Calculated properties

orthorhombic ordered Si0.5Ge0.5 [Pmma], +2% biaxial strain in the (010) plane
functional: HSEsol
theoretical minimum direct band gap: 0.901 eV

rhombohedral Ag3Au3Sb2 [R3m], at 4 GPa
functional: PBEsol
theoretical VBM–CBM gap: 0.0 eV

tetragonal ordered Hf0.25Zr0.75N [P4/mmm], +2.4% biaxial strain in the (001) plane
functional: PET-MAD-S 1.6 (machine-learned potential)
energy difference ΔE with respect to the unstrained lattice: 21.24 meV atom⁻¹
average in-plane stress (tensile positive): 11.10 GPa

orthorhombic SrSc2HfO6 [Pmc2_1]
functional: MACE-MPA-0 (machine-learned potential)
remark: without LO-TO splitting
highest-frequency Γ mode without LO–TO splitting: 658 1/cm

trigonal GaB5N3P3 [P3m1]
functional: LDA
electronic DOS in a window of about ±0.4 eV centered on the Fermi energy: 0.100 states/eV per atom

vanadium diselenide (VSe2), isolated sheet
functional: PBEsol
work function Φ: 5.0 eV

cubic aluminum nitride (AlN) [Fm-3m], -1.5% biaxial strain in the (110) plane
functional: GW (G0W0@PBE)
theoretical minimum direct band gap: 7.409 eV
experiment: AlN (F-43m): smallest direct gap 5.93 eV (film, spectroscopic ellipsometry)

hexagonal VNbC2 [P-6m2], at 15 GPa
functional: PBE
electronic DOS in a window of about ±0.2 eV centered on the Fermi energy: 0.759 states/eV per atom
average Fermi velocity: 3.001 10⁵ m/s
spin polarization near EF: 2.08 %
largest atomic spin magnetic moment: 0.444 μ_B